crystal  symmetry  case  theory  remark  volume [Å3/atom]  experiment
PtAlTe4  C2/m  -  r2SCAN+rVV10  -  26.1  -
Zr₇S₁₂  P1̄  -  r2SCAN  -  22.1  -
AgAlTe1.792S0.208  I-42d  random alloy  r2SCAN+rVV10  -  29.1  -
NiCo5S8  F-43m  -  r2SCAN  -  14.7  -
BaₓPb₁₋ₓTiO₃ (x = 0.095)  P4mm  randomly substituted solid solution  r2SCAN  -  13.2  -
Cu₃Sb₀.₂₅As₀.₇₅S₄  I4̄2m  randomly substituted solid solution  r2SCAN  -  18.4  -
calcite-type CrBO₃  -  -  r2SCAN+U  -  8.7  volume = 8.59 Å³/atom (diffraction)
rhombohedral BiAlO₃  R3c  -  r2SCAN  -  11.1  -
Na4PbO4  P-1  -  r2SCAN  -  15.4  -
CaNb2O6  C2/m  -  r2SCAN  -  13.8  CaNb2O6 (Pbcn): volume = 12.41 Å³/atom (diffraction)
PbₓSr₁₋ₓSe (x = 0.489)  Fm3̄m  randomly substituted solid solution  r2SCAN+rVV10  -  29.8  -
MgₓZn₁₋ₓSiN₂ (x = 0.375)  Pna2₁  randomly substituted solid solution  r2SCAN  -  10.4  -
C2H3BF4LiN  P21/c  -  r2SCAN+rVV10  -  10.8  volume = 11.87 Å³/atom (110 K, diffraction)
GeₓMg₁₋ₓSe (x = 0.625)  Pnma  randomly substituted solid solution  r2SCAN+rVV10  The semilocal gap was 0.12 eV narrower at other k-points than at the end members' valleys, so the gap is too wide by about that  21.7  -
Lu2Ru1.25Sn0.75O7  Fd-3m  random alloy  r2SCAN  -  11.9  -
RhₓHf₁₋ₓSn (x = 0.5)  P2₁3  randomly substituted solid solution  r2SCAN  The cell didn't keep the structure that is given, since its atoms moved up to 1.2 Å from their sites and it was strained by 5%, so its values are those of a distorted form  20.6  -
Pb0.867Ge0.133Se  Fm-3m  random alloy  r2SCAN+rVV10  -  28.4  -
Ca₂V₂O₇  P1̄  -  r2SCAN  -  13.1  -
Ag₂HgSnTe₄  I4̄2m  -  r2SCAN+rVV10  -  33.3  -
Hf₂Zr₂C₃  C2/m  -  r2SCAN  -  14.6  -
Sc₄As₃Se  Cmmm  -  r2SCAN  -  20.5  -
Sr₆PtN  C2/m  -  r2SCAN+rVV10  -  37.9  -
Ta₂PtSe₂S₄  C2/m  -  r2SCAN+rVV10  -  20.7  -
Nb₃Si₀.₅Ga₁.₅  P4/mbm  randomly substituted solid solution  r2SCAN  -  16.5  -